1. rhombohedral KYS₂ (R3̄m): GGA-PBEsol (remark: without LO-TO splitting) top zone-centre optical mode 269 cm-1
2. cubic ScZnNiIn (F4̄3m): HSE (remark: without LO-TO splitting) top zone-centre optical mode 239 cm-1
3. tetragonal AuIn₃P₂Te₂ (P4̄m2): DFT-LDA (remark: without LO-TO splitting) top zone-centre optical mode 302 cm-1
4. orthorhombic CuTlSSe (I2₁2₁2₁): PET-MAD-S 1.6 (machine-learned potential) (remark: without LO-TO splitting) top zone-centre optical mode 282 cm-1
5. orthorhombic MgZr₃N (Pmmm), under 8 GPa pressure: r²SCAN (remark: without LO-TO splitting) top zone-centre optical mode 600 cm-1
6. wurtzite AlN (P63mc), -1% uniaxial strain along [0001]: GGA-PBEsol (remark: without LO-TO splitting) top zone-centre optical mode 719 cm-1; vs expt.: AlN (F-43m): highest zone-centre phonon = 646 cm⁻¹ (film, infrared spectroscopic ellipsometry)
7. triclinic Li₂MgSnSe₃S (P1): GGA-PBEsol (remark: without LO-TO splitting) top zone-centre optical mode 376 cm-1
8. rhombohedral Ga₂Al₃PSb₄ (R3m): MACE-MPA-0 (machine-learned potential) (remark: without LO-TO splitting) top zone-centre optical mode 386 cm-1